Computed values

corundum-type chromium sesquioxide | r2SCAN+U (remark: in its own antiferromagnetic order) | magnetization M: 0.00 μB/atom
post-perovskite calcium iridate | optB88-vdW (remark: in its own antiferromagnetic order) | magnetization M: 0.00 μB/atom [experiment: saturation moment per atom = 0.008 μB (polycrystal, 5 K, SQUID magnetometry)]